Computed values

| compound | space group | case | functional | remark | result | experiment |
|---|---|---|---|---|---|---|
| CsCl-type CuSc | - | - | rev-vdW-DF2 | - | computed E_g 0.00 eV | band gap 0 eV (CsCl type, a metal, no gap) |
| Sn₂Co₃Mn₃ | Amm2 | - | DFT (PBE) | - | a 4.325 Å; b-axis lattice constant 5.535 Å; unit-cell edge length c 9.248 Å; calculated density 8.686 g/cm3; average nearest-neighbor distance 2.528 Å; min. Co–1NN distance 2.451 Å | - |
| PbYPTe | P4/mmm | - | vdW-DF-cx | - | cell volume per atom 28.2 Å³ per atom | - |
| Sn₂Ge₂SSe₃ | - | two-dimensional (2D) nanosheet, both in-plane lattice constants changed by +1% | rev-vdW-DF2 | - | average nearest-neighbor distance 2.593 Å; height difference Δz between the highest and lowest atoms 8.298 Å; min. Ge–1NN distance 2.414 Å; maximum first-shell bond length around germanium 2.663 Å | - |
| WK₂O₄ | C2/m | +1.6% (001) biaxial strain | DFT (PBEsol) | - | a 12.52 Å; b-axis lattice constant 6.198 Å; unit-cell edge length c 7.512 Å; calculated density 4.160 g/cm3; average nearest-neighbor distance 2.031 Å; min. O–1NN distance 1.786 Å | WK2O4 (C2/m): a = 12.39, b = 6.105, c = 7.56 Å (crystal structure determination, on the paper's own axes); unstrained WK2O4 (monoclinic, C2/m): density 4.208 g/cm³ |
| low cristobalite (SiO₂) | - | - | HSE06@PBE | - | computed E_g 7.41 eV | SiO2 (amorphous): band gap 8.9 eV (approximate) |
| Mg2TiB6 | C2/m | - | DFT (PBE) | - | average Ti-site bond length (12 nearest neighbors) 2.428 Å | - |
| SnPbCa₂O₆ | Pmm2 | - | DFT (PBEsol) | - | computed minimum direct band gap 0.712 eV | - |
| Bi | Im3̄m | - | DFT (PBE) | doubtful: it includes the strain energy of another functional's geometry | total energy with respect to the Pmma structure 84.33 meV/atom | - |
| Al₂PAs | Cm | - | DFT (PBEsol) | - | average Al-site bond length (4 nearest neighbors) 2.414 Å | - |
| GaIn₃Se₄ | I4̄2m | +0.5% (001) biaxial strain | CHGNet 0.3.0 (machine-learned potential) | without LO-TO splitting | top zone-centre optical mode 174 1/cm | - |
| dhcp Pd | - | - | DFT (PBEsol) | - | average DOS within approximately ±0.2 eV of the Fermi level 2.166 states/eV per atom | - |